CdZnSnO4 (space group Imma), +1.6% biaxial strain in the (010) plane / HSE06@PBE / calculated electronic band gap: 1.97 eV
cubic perovskite SrTiO$_{3}$, (001)-plane biaxial strain: +1.5% / PBE / mean atomic volume: 12.5 Å³/atom [measured: unstrained SrTiO3 (Pm-3m): volume = 11.91 Å³/atom (diffraction)]
PdNi3GeSi3 (space group Pm) / PET-OMat-S (machine-learned potential) / mean atomic volume: 13.2 Å³/atom
rock salt ZnO / r2SCAN / unit-cell edge length a: 4.278 angstrom / density: 6.902 g/cm3 / mean nearest-neighbor separation: 2.139 angstrom [measured: a = 4.27 Å (rock salt, 298 K, high-pressure phase, extrapolated to zero pressure, high-pressure X-ray diffraction), density = 6.91 g/cm³ (rock salt)]
Sr$_{2}$SnZrO$_{6}$ (strontium tin zirconium oxide) (space group Pmm2) / PBEsol / unit-cell edge length a: 4.107 angstrom / cell parameter along the b axis: 8.155 angstrom / unit cell dimension c: 4.117 angstrom / density: 5.795 g/cm3 / mean nearest-neighbor separation: 2.186 angstrom / distance from tin to the closest atom in its first coordination shell: 2.018 angstrom
ZnTaN$_{2}$ (zinc tantalum nitride) (space group P$\bar{6}$m2) / WC / electronic DOS in a window of about ±0.2 eV centered on the Fermi energy: 0.440 states/eV per atom / mean Fermi speed: 3.518 10⁵ m/s
CsGaTe$_{2}$ (cesium gallium telluride) (space group C2/c), (010)-plane biaxial strain: -3% / PBEsol (remark: doubtful) / directionally averaged hole effective mass (harmonic mean): 0.842 mₑ
Au-Cu-Sn compound AuCuSn$_{2}$ (space group Imm2), (010)-plane biaxial strain: +1% / rev-vdW-DF2 / electronic DOS in a window of about ±0.4 eV centered on the Fermi energy: 0.351 states/eV per atom
ordered W$_{0.75}$Mo$_{0.25}$Se$_{2}$ (space group Pmm2) / PBE+D3(BJ) / mean atomic volume: 19.8 Å³/atom
BaCaMg$_{4}$As$_{4}$ (barium calcium magnesium arsenide) (space group P2/m) / PBEsol / calculated lowest direct bandgap: 1.068 eV
SnNF (space group F$\bar{4}$3m) / PBEsol / ΔH$_{f}$: -0.81 eV per atom
ordered Ge$_{0.7}$Si$_{0.3}$ (space group R3m), (0001)-plane biaxial strain: -1.5% / GFN1-xTB (tight binding) / energy difference ΔE with respect to the unstrained lattice: 5.159 meV/atom / ⟨σ$_{∥}$⟩ (tension positive): -2.392 GPa